Crystal & Symmetry & Case & Method & Result & experiment \\
\hline
Cd4SnSe5 & I4/mmm & - & MACE-MPA-0 (machine-learned potential) & lowest optical phonon at the zone centre (negative if imaginary) 30.70 cm⁻¹ & - \\
LiCuHgSiS4 & I-4 & - & LDA & lowest optical phonon at the zone centre (negative if imaginary) 42.18 cm⁻¹ & - \\
SrCuO2 & Cmmm & - & HSE06 & lowest optical phonon at the zone centre (negative if imaginary) 91.86 cm⁻¹ & - \\
TiMnS8 & P422 & - & MACE-MPA-0 (machine-learned potential) & lowest optical phonon at the zone centre (negative if imaginary) 67.59 cm⁻¹ & - \\
Ruddlesden-Popper strontium orthotitanate & - & +4.5% uniaxial strain along [110] & PBEsol & lowest optical phonon at the zone centre (negative if imaginary) -68.62 cm⁻¹; mean electronic relative permittivity 5.041; long-wavelength refractive index (mean over directions) 2.245 & unstrained Sr2TiO4 (I4/mmm): electronic permittivity 4.5 (powder, infrared reflectivity fit) \\
SrP6 & Pm-3m & - & PBEsol & lowest optical phonon at the zone centre (negative if imaginary) -166.2 cm⁻¹ & - \\
Ag3PTe4 & P-43m & - & PBEsol & lowest optical phonon at the zone centre (negative if imaginary) 17.55 cm⁻¹ & - \\
BaAuZn2Ga & I4mm & - & MACE-MPA-0 (machine-learned potential) & lowest optical phonon at the zone centre (negative if imaginary) 51.35 cm⁻¹ & - \\
Lu4InGaN2 & P-6m2 & - & PET-OMat-S (machine-learned potential) & lowest optical phonon at the zone centre (negative if imaginary) 39.78 cm⁻¹ & - \\
Ni4Cu3 & I4/mmm & - & MACE-MPA-0 (machine-learned potential) & lowest optical phonon at the zone centre (negative if imaginary) 80.68 cm⁻¹ & - \\
Ba2BiPO2Te3 & Cm & - & MACE-MPA-0 (machine-learned potential) & lowest optical phonon at the zone centre (negative if imaginary) 19.32 cm⁻¹ & - \\
C7H7NO3Te & P-1 & - & rVV10 & lowest optical phonon at the zone centre (negative if imaginary) 49.29 cm⁻¹ & - \\
Ga3AlNSb3 & R3m & - & PET-MAD-S 1.6 (machine-learned potential) & lowest optical phonon at the zone centre (negative if imaginary) -58.09 cm⁻¹ & - \\
KBiF6 (potassium hexafluorobismuthate) & R-3 & - & N12 & lowest optical phonon at the zone centre (negative if imaginary) 66.85 cm⁻¹; mean electronic relative permittivity 2.167; long-wavelength refractive index (mean over directions) 1.472; birefringence (extraordinary less ordinary index) 0.020 & - \\
C6H8N2O2 & P21/c & at 6 GPa & HSE06+D3(BJ) & lowest optical phonon at the zone centre (negative if imaginary) 78.55 cm⁻¹ & - \\
PdPbF6 & R-3m & - & PBEsol & lowest optical phonon at the zone centre (negative if imaginary) -54.46 cm⁻¹; mean electronic relative permittivity 3.983; long-wavelength refractive index (mean over directions) 1.996 & - \\
Pt4AgPdSi2 & Cm & - & PET-OMAD-S (machine-learned potential) & lowest optical phonon at the zone centre (negative if imaginary) 62.81 cm⁻¹ & - \\
half-Heusler MgCuSb & F-43m & +3% biaxial strain in the (001) plane & PET-OMat-S (machine-learned potential) & lowest optical phonon at the zone centre (negative if imaginary) 136.1 cm⁻¹ & - \\
V5Si & Cmmm & - & PET-MAD-S 1.6 (machine-learned potential) & lowest optical phonon at the zone centre (negative if imaginary) 158.4 cm⁻¹ & - \\
Ba2ScAgO4 & P4/mmm & - & SevenNet-0 (machine-learned potential) & lowest optical phonon at the zone centre (negative if imaginary) 66.68 cm⁻¹ & - \\
Mg3Au4Al & I4/mmm & - & PET-MAD-S 1.6 (machine-learned potential) & lowest optical phonon at the zone centre (negative if imaginary) 38.87 cm⁻¹ & - \\
MnNiSn & F-43m & - & r²SCAN & lowest optical phonon at the zone centre (negative if imaginary) 180.3 cm⁻¹ & - \\
Au8Mg3 & C2/m & - & PBEsol & lowest optical phonon at the zone centre (negative if imaginary) 45.18 cm⁻¹ & - \\
GaIn3AlN5 & R3m & - & PBEsol & lowest optical phonon at the zone centre (negative if imaginary) 54.51 cm⁻¹ & - \\
Mg6S5Se & C2/m & - & PBEsol & lowest optical phonon at the zone centre (negative if imaginary) 128.1 cm⁻¹; mean electronic relative permittivity 5.664; long-wavelength refractive index (mean over directions) 2.380 & - \\
UAuC2 & P4/nmm & - & MACE-MPA-0 (machine-learned potential) & lowest optical phonon at the zone centre (negative if imaginary) -79.32 cm⁻¹ & - \\
Zr3TiN & Pm-3m & - & N12 & lowest optical phonon at the zone centre (negative if imaginary) 193.2 cm⁻¹ & - \\
ScNi2 & Fd-3m & - & PBEsol & lowest optical phonon at the zone centre (negative if imaginary) 110.8 cm⁻¹ & - \\
C6H2Br2N2O & P212121 & at 3 GPa & r2SCAN+D3(BJ) & lowest optical phonon at the zone centre (negative if imaginary) 23.92 cm⁻¹ & - \\
AmOBr & - & sheet, +1.5% biaxial strain in its plane & PBEsol & lowest optical phonon at the zone centre (negative if imaginary) 63.31 cm⁻¹ & - \\
NbPtS3Se & P3m1 & - & rVV10 & lowest optical phonon at the zone centre (negative if imaginary) 30.92 cm⁻¹ & - \\
Cr2AlN & P63/mmc & - & PBEsol & lowest optical phonon at the zone centre (negative if imaginary) 77.43 cm⁻¹ & - \\